DFT results

r2SCAN meta-GGA predicts that potassium hexafluorohafnate in Cccm, #66 has a computed band gap of 7.61 eV.

r²SCAN+rVV10 gives Ga2PdS4 in I4/m, #87 a cell volume per atom of 20.4 Å³/atom.

In experiments on Tl2HgSnSe4 (I-42m), the band gap is 1.26 eV. r²SCAN's bands with HSE06's correction to the gap (with spin-orbit coupling) gives Tl2HgSnSe4 in I-42m (temperature: 300, carriers: holes, doping: 19) a computed energy gap including spin-orbit interaction of 1.05 eV.

r²SCAN+rVV10 gives (S4)(BBr4)2 in P-1 a density of 3.42 g/cm3, a formation energy ΔEcp relative to the most competing phases of 34 meV/atom and a cohesive energy (E_coh) of 2.92 eV per atom.

HSE06 hybrid DFT gives Zr2HfO6 in P4_2/nmc, #137 a computed band gap of 5.85 eV.

r2SCAN meta-GGA gives GaNa3P2 in Ibam, #72 a density of 2.46 g/cm3, a formation energy ΔEcp relative to the most competing phases of -2 meV/atom and a cohesive energy (E_coh) of 2.68 eV per atom.

r2SCAN meta-GGA gives IrBrF5 in P-1, #2 a formation energy ΔEcp relative to the most competing phases of 31 meV/atom.

As measured, SnNbCo2 (phase not stated) has a saturation moment per atom of 0.13 μB (at 4.2 or 5 K). r2SCAN meta-GGA gives SnNbCo2 in I4/mmm, #139 a magnetization M of 0.50 μ_B/atom.

r2SCAN meta-GGA predicts that LiSi2BO6 in P1, #1 has a density of 2.66 g/cm3.

r2SCAN meta-GGA gives BeNaAs in P2_13, #198 a formation enthalpy of -0.38 eV per atom.

Measurements on LiGaTe2 (I-42d) find a band gap of 2.31 eV (chalcopyrite). HSE06 hybrid DFT predicts that chalcopyrite lithium gallium telluride has a computed smallest direct gap of 2.63 eV.

r2SCAN meta-GGA gives CdNa2Ge in Cmcm, #63 a density of 3.78 g/cm3, a cohesive energy (E_coh) of 1.95 eV per atom and a DOS at EF of 0.09 per eV per atom.

HSE06+D3 predicts that potassium bismuth sulfide in R-3m, #166 has a magnetization M of 0.00 μ_B/atom.

DFT (PBEsol) predicts that FeKRb2F5 in P-42_1m, #113 has a density of 3.70 g/cm3.

HSE06 hybrid DFT gives sodium peroxide in P6_3/mmc, #194 a computed band gap of 3.89 eV.

When AgNO2 (Imm2) is measured, the volume is 14.10 Å³/atom (diffraction). optB86b-vdW predicts that silver nitrite in Imm2, #44 has a cell volume per atom of 13.5 Å³/atom.

r2SCAN meta-GGA gives In2Pt4WHf3 in Cmmm, #65 a density of 15.55 g/cm3, a formation energy ΔEcp relative to the most competing phases of 152 meV/atom, a cohesive energy (E_coh) of 6.22 eV per atom and a DOS at EF of 0.39 per eV per atom.

r²SCAN+rVV10 predicts that Bi2Au3K3 in R-3m, #166 has a density of 7.78 g/cm3, a formation energy ΔEcp relative to the most competing phases of -19 meV/atom and a cohesive energy (E_coh) of 2.82 eV per atom.

r2SCAN meta-GGA predicts that thallium magnesium chloride in Pnma, #62 has a cell volume per atom of 25.0 Å³/atom.

r2SCAN meta-GGA predicts that ReThNaH6 in F-43m, #216 has a cell volume per atom of 10.4 Å³/atom.

Experimentally, WS2 (R3m) has an optical gap of 2.07 eV (3R). HSE06 hybrid DFT gives 3R-WS2 in R3m a computed band gap of 1.55 eV.

r2SCAN meta-GGA predicts that CdHgBa2O4 in P4/mmm, #123 has a density of 6.53 g/cm3, a formation energy ΔEcp relative to the most competing phases of 108 meV/atom and a cohesive energy (E_coh) of 3.93 eV per atom.

r2SCAN meta-GGA predicts that LaLiO2 in P2_1/c, #14 has a density of 5.64 g/cm3, a formation energy ΔEcp relative to the most competing phases of 10 meV/atom and a cohesive energy (E_coh) of 5.83 eV per atom.

r²SCAN+U gives MoCsCl4 in Cmcm, #63 a largest atom-resolved magnetic moment of 2.12 Bohr magnetons, a μ_0M_s of 0.00 T and an E(lowest non-FM order) − E(FM) of -40 meV per magnetic atom.

r2SCAN meta-GGA gives CuSi2BN4 in I-42m, #121 a formation enthalpy of -0.86 eV per atom.

r²SCAN+rVV10 predicts that FeKCs3Se3 in P31c, #159 has a density of 4.02 g/cm3 and a cohesive energy (E_coh) of 3.17 eV per atom.

r²SCAN+U predicts that MnBrF2 in P4/mmm, #123 has a magnetization M of 1.00 μ_B/atom.

DFT (PBE) predicts that HoK2IO6 in Fm-3m, #225 (remark: 4f levels left out) has a computed band gap of 2.00 eV.

rev-vdW-DF2 predicts that TlMoBr4 in C2 has a formation enthalpy of -0.65 eV per atom.

As measured, ZrCl4 (Pa-3) has a volume of 27.48 Å³/atom (diffraction). DFT (PBE) gives zirconium tetrachloride in P2/c, #13 a cell volume per atom of 35.8 Å³/atom.

r2SCAN meta-GGA predicts that Al4FeTh2Ge2 in I4/mmm, #139 has a computed band gap of 0.00 eV.

r2SCAN meta-GGA predicts that InAuHf in P6_3/mmc, #194 has a density of 13.71 g/cm3, a formation energy ΔEcp relative to the most competing phases of 147 meV/atom, a cohesive energy (E_coh) of 4.43 eV per atom and a DOS at EF of 0.69 per eV per atom.